DFT results

We ran PET-OMat-S (machine-learned potential) on cubic Sr2TiOsO6 (space group Fm-3m) and found that its VRH shear modulus G is 83.19 GPa, its Young's modulus (Voigt–Reuss–Hill average) is 216.2 GPa, its elastic tensor component C11 is 317.1 GPa, its elastic tensor component C12 is 111.2 GPa, its elastic tensor component C44 is 72.12 GPa and its ν_H is 0.300. When cubic Ti6In2O (space group Fm-3m) is calculated with r2SCAN, the VRH shear modulus G is 59.05 GPa, the Young's modulus (Voigt–Reuss–Hill average) is 154.7 GPa, the elastic tensor component C11 is 171.6 GPa, the elastic tensor component C12 is 117.5 GPa and the elastic tensor component C44 is 98.93 GPa. When Fe5Ni2 (space group C2/m) is calculated with MACE-MPA-0 (machine-learned potential), the VRH shear modulus G is 63.69 GPa, the Young's modulus (Voigt–Reuss–Hill average) is 170.9 GPa, the ν_H is 0.342, the longitudinal wave velocity of the polycrystalline aggregate is 5.748 km s⁻¹, the aggregate shear-wave velocity V_S is 2.819 km s⁻¹ and the Debye temperature from elastic wave velocities is 414.7 K. When rock-salt KCl (space group Fm-3m) is calculated with WC, the VRH shear modulus G is 9.62 GPa, the Young's modulus (Voigt–Reuss–Hill average) is 24.32 GPa, the elastic tensor component C11 is 40.04 GPa, the elastic tensor component C12 is 5.77 GPa and the elastic tensor component C44 is 6.40 GPa. In experiments on it, the shear modulus is 9.3 GPa, the Young's modulus is 24.1 GPa, the C11 is 40.95 GPa (adiabatic), the C12 is 6.6 GPa (single crystal, 300 K) and the C44 is 6.27 GPa (single crystal, 298 K, adiabatic). When rhombohedral Sn7SSe5Te (space group R3m) is calculated with PET-OMAD-S (machine-learned potential), the VRH shear modulus G is 23.35 GPa, the Young's modulus (Voigt–Reuss–Hill average) is 61.26 GPa, the elastic tensor component C11 is 85.13 GPa, the elastic tensor component C12 is 31.27 GPa, the elastic tensor component C13 is 46.62 GPa and the elastic tensor component C33 is 67.99 GPa. We ran r2SCAN on monoclinic SrMg3PbN4 (space group Cm) and found that its VRH shear modulus G is 40.32 GPa, its Young's modulus (Voigt–Reuss–Hill average) is 106.3 GPa, its ν_H is 0.318, its longitudinal wave velocity of the polycrystalline aggregate is 5.321 km s⁻¹ and its aggregate shear-wave velocity V_S is 2.748 km s⁻¹. We ran MACE-MPA-0 (machine-learned potential) on monoclinic Ba4RuAu (space group C2/m) and found that its VRH shear modulus G is 5.89 GPa, its Young's modulus (Voigt–Reuss–Hill average) is 15.26 GPa, its ν_H is 0.296, its longitudinal wave velocity of the polycrystalline aggregate is 1.993 km s⁻¹, its aggregate shear-wave velocity V_S is 1.073 km s⁻¹ and its Debye temperature from elastic wave velocities is 99.65 K. We ran MACE-MPA-0 (machine-learned potential) on rhombohedral Sr2IrGe (space group R3m) and found that its VRH shear modulus G is 10.76 GPa, its Young's modulus (Voigt–Reuss–Hill average) is 28.71 GPa, its elastic tensor component C11 is 58.48 GPa, its elastic tensor component C12 is 31.78 GPa, its elastic tensor component C13 is 11.84 GPa and its elastic tensor component C33 is 42.20 GPa. We ran PET-OMat-S (machine-learned potential) on orthorhombic MgIn2ZnSn2 (space group Ibam) and found that its VRH shear modulus G is 7.12 GPa, its Young's modulus (Voigt–Reuss–Hill average) is 20.15 GPa, its ν_H is 0.414, its longitudinal wave velocity of the polycrystalline aggregate is 2.858 km s⁻¹, its aggregate shear-wave velocity V_S is 1.092 km s⁻¹ and its Debye temperature from elastic wave velocities is 124.8 K. When Rh5Al3 (space group Cmmm) is calculated with PET-MAD-S 1.6 (machine-learned potential), the VRH shear modulus G is 76.60 GPa, the Young's modulus (Voigt–Reuss–Hill average) is 204.3 GPa, the ν_H is 0.334, the longitudinal wave velocity of the polycrystalline aggregate is 5.803 km s⁻¹, the aggregate shear-wave velocity V_S is 2.897 km s⁻¹ and the Debye temperature from elastic wave velocities is 406.0 K. We ran PBEsol on tetragonal TlGaTe2 (thallium gallium telluride) (space group I4/mcm) and found that its VRH shear modulus G is 16.47 GPa, its Young's modulus (Voigt–Reuss–Hill average) is 41.48 GPa, its elastic tensor component C11 is 42.62 GPa, its elastic tensor component C12 is 19.05 GPa, its elastic tensor component C13 is 17.56 GPa and its elastic tensor component C33 is 69.89 GPa. When tetragonal TaAu6Sb (space group P4/mmm) is calculated with MACE-MPA-0 (machine-learned potential), the VRH shear modulus G is 13.78 GPa, the Young's modulus (Voigt–Reuss–Hill average) is 39.80 GPa, the elastic tensor component C11 is 147.5 GPa, the elastic tensor component C12 is 106.6 GPa, the elastic tensor component C13 is 110.8 GPa and the elastic tensor component C33 is 120.8 GPa.